DFT results

GGA-PBEsol gives Ta2BaLi2O7 (space group I4/mmm) (remark: without LO-TO splitting) a highest optical phonon frequency at Γ of 780 1/cm.
GGA-PBEsol predicts that Ti2SrSnO6 (space group P4mm) (remark: without LO-TO splitting) has a highest optical phonon frequency at Γ of 798 1/cm.
GGA-PBE predicts that ordered Sc0.25Al0.25Ga0.5N (space group R3m) (+1.6% biaxial strain parallel to (0001), zero out-of-plane strain) (remark: without LO-TO splitting) has a highest optical phonon frequency at Γ of 663 1/cm.
GFN1-xTB (tight binding) predicts that ordered In0.5Ga0.5N (space group P3m1) (remark: without LO-TO splitting) has a highest optical phonon frequency at Γ of 465 1/cm.
MACE-MPA-0 (machine-learned potential) gives Sr2HfSnO6 (space group Fm-3m) (at 2 GPa) (remark: without LO-TO splitting) a highest optical phonon frequency at Γ of 808 1/cm.
GGA-PBEsol gives AlInNAs (space group Pmm2) (remark: without LO-TO splitting) a highest optical phonon frequency at Γ of 609 1/cm.
PBE+D3(BJ)+SOC predicts that AlN (space group F-43m) (on the lattice of GaN) (remark: without LO-TO splitting) has a highest optical phonon frequency at Γ of 572 1/cm. As measured, AlN (F-43m) has a highest zone-centre phonon of 646 cm⁻¹ (film, infrared spectroscopic ellipsometry).
PET-OMAD-S (machine-learned potential) predicts that ordered Hf0.2Ti0.8N (space group R-3m) (remark: without LO-TO splitting) has a highest optical phonon frequency at Γ of 611 1/cm.
PBE+D3(BJ) gives Ca2H2ClBr (space group P4mm) (-3% biaxial strain parallel to (001), zero out-of-plane strain) (remark: without LO-TO splitting) a highest optical phonon frequency at Γ of 1085 1/cm.
GGA-PBE gives HfSiO4 (space group Cmmm) (+1.5% uniaxial strain along [001]) (remark: without LO-TO splitting) a highest optical phonon frequency at Γ of 829 1/cm. Experiment gives unstrained HfSiO4 (I41/amd) a highest zone-centre phonon of 1018 cm⁻¹ (Raman spectroscopy).
PET-OMAD-S (machine-learned potential) predicts that Ti3WSi4 (space group Pmmm) (remark: without LO-TO splitting) has a highest optical phonon frequency at Γ of 417 1/cm.
PET-OMat-S (machine-learned potential) predicts that Ni2FeMnP2 (space group Pmn21) (remark: without LO-TO splitting) has a highest optical phonon frequency at Γ of 420 1/cm.